Compound & Space group & Case & experimental value & Functional & Atomic volume [Å³/atom] \\
\hline
tetragonal MgCd$_3$Te$_4$ & I$\bar{4}$2m & +0.75% biaxial strain in the (110) plane & - & DFT (r2SCAN) & 35 \\
monoclinic TaWO$_5$ & C2/c & - & - & DFT (PBEsol) & 16 \\
orthorhombic NbIr$_2$Co & Amm2 & - & - & MACE-MPA-0 (machine-learned potential) & 14 \\
monoclinic Zr$_2$V$_2$C$_3$ & C2/m & - & - & DFT (PBEsol) & 12 \\
tetragonal Ca$_2$NiLi$_3$Ga$_4$ & P$\bar{4}$m2 & - & - & DFT (r2SCAN) & 19 \\
trigonal MnN$_2$Se$_2$ & P$\bar{3}$m1 & - & - & r²SCAN+rVV10 & 21 \\
monoclinic TeAsI & C2/m & - & - & r²SCAN+D3(BJ) & 32 \\
tetragonal Sr$_2$CoO$_2$ClI & I4mm & - & - & PET-OMat-S (machine-learned potential) & 22 \\
monoclinic Ni$_3$Ag$_6$InSb & Cm & -1% uniaxial strain along [010] & - & DFT (r2SCAN) & 16 \\
rhombohedral SnSb & R3m & - & SnSb (Fm-3m): volume 28.79 Å³/atom (diffraction) & optB88-vdW & 36 \\
trigonal Ba$_2$SrZr$_2$SnO$_9$ & P$\bar{3}$m1 & - & - & SevenNet-0 (machine-learned potential) & 15 \\
orthorhombic PbGe$_2$SSe$_2$ & Imm2 & at 2 GPa & - & DFT-LDA & 22 \\
cubic BeHg$_3$S$_4$ & P$\bar{4}$3m & +2.4% biaxial strain in the (001) plane & - & DFT (PBEsol) & 22 \\
tetragonal CoSi$_4$O$_{10}$ & P4/ncc & - & - & rVV10 & 13 \\
orthorhombic LuSiNO$_2$ & Imma & - & - & DFT (r2SCAN) & 9 \\
monoclinic Zr$_3$W$_3$C$_5$ & Cm & -2% biaxial strain in the (001) plane & - & PET-MAD-S 1.6 (machine-learned potential) & 12 \\
hexagonal Xe & P6$_3$/mmc & at 4.5 GPa & - & DFT-LDA & 38 \\
trigonal Ti$_2$Nb$_2$CN & P3m1 & - & - & DFT (r2SCAN) & 13 \\
tetragonal NiPtRu$_6$ & P4/nmm & - & - & DFT (PBEsol) & 13 \\
hexagonal PbZnSSe & P6$_3$mc & - & - & DFT (PBEsol) & 28 \\
rhombohedral Mg$_2$GaN & R$\bar{3}$m & - & - & DFT (PBEsol) & 15 \\
Cu4ZnCdAl2Te8 & Amm2 & +1% biaxial strain in the (001) plane & - & DFT (PBEsol) & 27 \\
tetragonal CrPt$_5$P & P4/mmm & spins alternating (001) planes & - & DFT (PBEsol) & 15 \\
monoclinic Si$_2$HCl$_5$ & P2$_1$/c & - & - & PET-OMAD-S+D3(BJ) (machine-learned potential) & 24 \\